According to PBEsol, NaNCO (R3m) (-1.2% (0001) biaxial strain) has a volume per atom of 13.9 Å3/atom. When unstrained NaNCO (R3m) is measured, the volume is 13.93 Å³/atom (diffraction). At the rev-vdW-DF2 level, MoNbS4 (R3m) shows a volume per atom of 18.3 Å3/atom. At the mBEEF level, Zr4SnC2Se (P-6m2) (-2.25% biaxial strain in the (0001) plane) shows an electronic density of states near the Fermi level (within about 0.2 eV) of 0.321 states/eV per atom. According to LDA, SnTaHfS6 (Cm) (remark: doubtful: it includes the strain energy of another functional's geometry) has a ΔEf of -1.24 eV atom⁻¹.